HSE06 run on Pb4Ga4GeS12 (space group P-421c, no. 114), +3.6% isotropic strain within the (001) plane finished: calculated smallest direct gap = 3.393 eV, energy relative to the unstrained cell = 10.43 meV/atom, mean in-plane stress, positive in tension = 1.760 GPa [measured: unstrained Pb4Ga4GeS12 (P-421c): band gap 2.35 eV (optical spectrum)]
PBEsol run on Sr5Se2S2Te (space group Immm) finished: volume = 29.9 Å³ per atom
MS2 run on SeOH2 (space group Pca21), at 3 GPa finished: calculated smallest direct gap = 2.535 eV
PBEsol run on Cd3Hg2Zn3S8 (space group P3m1) finished: mean electron mass = 0.09 electron masses
PET-OMAD-S (machine-learned potential) run on SrMoPO2 (space group P4/mmm) finished: shear modulus (Hill average) = 74.78 GPa, Young's modulus (Hill average) = 192.0 GPa, elastic constant C11 = 297.9 GPa, elastic constant C12 = 137.0 GPa, elastic constant C13 = 54.42 GPa, elastic constant C33 = 264.3 GPa
PBEsol run on NaPuCO5 (space group P63/mmc, no. 194) finished: elastic constant C44 = 11.34 GPa, largest spin moment on one atom = 2.360 μB, Poisson's ratio (Hill average) = 0.268, longitudinal speed of sound in a polycrystal = 3.619 km/s, transverse speed of sound in a polycrystal = 2.038 km/s, elastic Debye temperature = 289.6 K
PBEsol+DMFT run on NbRuIr2 (space group P4/mmm, no. 123) finished: largest lasting moment of a d shell in the paramagnet = 0.130 μB, largest instantaneous moment of a d shell = 1.695 μB, mass enhancement of the quasiparticles = 1.091
PBEsol run on La2Ni3 (space group Cmce), -1% uniaxial strain along [001] finished: volume = 18.3 Å³ per atom [measured: unstrained La2Ni3 (Cmce): volume 19.68 Å³/atom (diffraction)]
PET-OMAD-S (machine-learned potential) run on CuSnSb (space group F-43m, no. 216) finished: bulk modulus = 72 GPa
HSE06+D3(BJ) run on Sn3GeS4Se4 (space group P2/m) finished: calculated band gap = 1.23 eV
LDA run on Mg4ZrTaFe2Rh8 (space group I4/mmm) (remark: doubtful: it includes the strain energy of another functional's geometry) finished: energy of formation = -0.45 eV per atom
HSE06 run on RhLiZnGa (space group Pm, no. 6), +2.25% strain applied along the [001] axis finished: density of states within about 0.2 eV of the Fermi level = 0.207 states/eV per atom
B3PW91 run on Ag2HgSiSeTe3 (space group Cm, no. 8) finished: calculated band gap = 1.18 eV
PBEsol run on Y5Rh2O12 (space group C2/m), at 16 GPa (remark: doubtful) finished: volume = 11.8 Å³ per atom
r²SCAN run on Sc2TaFe2 (space group Cmmm, no. 65) finished: volume = 17.2 Å³ per atom
PBEsol run on Ag7Bi3 (space group C2/m, no. 12) finished: energy of formation = 0.08 eV per atom
PBEsol run on AuTlI4 (space group C2/m), at 0.5 GPa finished: median energy of the optical transitions = 1.575 eV
EAM (force field) run on Ag2Ni5 (space group I4/mmm, no. 139) finished: shear modulus (Hill average) = 39.75 GPa, Young's modulus (Hill average) = 106.8 GPa, elastic constant C11 = 164.6 GPa, elastic constant C12 = 62.42 GPa, elastic constant C13 = 107.0 GPa, elastic constant C33 = 143.4 GPa
TPSS run on Mg2SnSiN4 (space group I-42m), at 1.5 GPa finished: hole mass (harmonic mean over directions) = 1.355 m_e
MACE-MPA-0 (machine-learned potential) run on Ca3Al3Sn2VO14 (space group P321) finished: volume = 12.9 Å³ per atom
r2SCAN+D3(BJ) run on Ge2H4O2SSe (space group Pc) finished: hole mass (harmonic mean over directions) = 1.125 m_e
HSE06 run on Nb6AgPd3 (space group Amm2, no. 38) finished: energy of formation = -0.23 eV per atom
PBEsol run on CrMnAs2 (space group Pmn21, no. 31), -0.5% isotropic strain within the (100) plane finished: net moment = 0.75 μB per atom
rMS-RPBEl run on CaMgAg3AuIn2 (space group R3m, no. 160), R3m ordered phase, 17% dissimilar pairs (remark: doubtful: it includes the strain energy of another functional's geometry) finished: energy relative to the Cm order = -9.571 meV/atom